ZrCr6Ge6 (P6/mmm) by r2SCAN -> average volume per atom 13.8 Å3/atom
hexagonal WC (No. 187), [1$\bar{1}$00] axis strained uniaxially by +2.4% by PET-MAD-S 1.6 (machine-learned potential) -> average volume per atom 10.7 Å3/atom; vs experiment: unstrained WC (P-6m2): volume 10.38 Å³/atom (diffraction)